Calculations on a sheet of GeP in R-3m (4 layers) with HISS yield a calculated bandgap of 0.85 eV. Measurements on bulk GeP (C2/m) find a band gap of 0.9 eV.

With HSE06+D3(BJ), we obtain for S7 Se1 Ta3 W1 in Cm a density of electronic states g(E) within roughly 0.4 eV on either side of the Fermi level of 0.413 states/eV per atom.

Calculations on Zr3PdNiCuAl3 in P-6 with HSE06 yield a calculated bandgap of 0.00 eV.

With HSE06, we obtain for a (1 1 0)-oriented Ir1 Mg1 Ni1 Sc1 surface in F-43m (11.0 Å slab) a density of electronic states g(E) within roughly 0.2 eV on either side of the Fermi level of 0.368 states/eV per atom.

Calculations on the (001) surface of HfAgZn in P4/nmm (10.7 Å film) with MS0 yield a vacuum work function of 4.19 eV.

Calculations on the P_O defect in Cr1 O6 Sc1 Sr3 in R-3c (1 out of 24) with PBEsol (remark: not the ground state) yield a total magnetization of the cell of 11 μB and a largest single-site spin moment (m_max) of 2.298 μB.

Calculations on a nanosheet of Sb6 Se1 Te8 in C2/m (N = 2 layers) with HSE06+D3 yield a CBM depth below vacuum of 4.26 eV.

With PET-OMat-S (machine-learned potential), we obtain for Rh3 Sc1 Y2 in Cmmm a shear modulus (VRH average) of 46.19 GPa, an aggregate Young's modulus Y (VRH) of 122.0 GPa, a ν_VRH of 0.321, a vL (polycrystal) of 4.774 km/s, an isotropic aggregate VS of 2.450 km/s and a Debye temperature from elastic constants of 305.5 K.

Calculations on the Al_Ga defect in Ga1 O6 Sc3 in Cmc2_1 (1 out of 4) with r2SCAN yield a lattice parameter a of 8.281 Å, a b lattice parameter of 10.41 Å, a c-axis length of 5.104 Å, an avg. dopant–NN distance (4 neighbors) of 1.767 Å and a change in cell volume per atom of -0.369 %.

Calculations on Ni1 Pd1 Rh3 in Cm with optPBE-vdW (remark: doubtful: it includes the strain energy of another functional's geometry) yield an E_mix (ref. Rh4Ni and Pd4Ni, both I4/m) of 44.16 meV atom⁻¹.

Calculations on La2 Sb2 Y1 in P4/mbm with PBEsol yield a volume per atom of 30.3 Å³/atom.

Calculations on the In_Ga defect in Ga1 O3 V1 in P6_3/mmc (1 out of 8) with HSE06 yield a calculated E_gap (HOMO-LUMO) of 2.044 eV, a total magnetization of the cell of 16 μB and a largest single-site spin moment (m_max) of 1.906 μB.